Ta$_5$NbN$_3$ in Cm, +2% equibiaxial strain in (001) / DFT (LDA) / V/N: 13 A^3/atom
ε-FeSi-type NiSi, uniaxially strained by +1.2% along [001] / PET-OMat-S (machine-learned potential) / V/N: 11 A^3/atom; vs experiment: unstrained NiSi (Pnma): volume 12.09 Å³/atom (diffraction)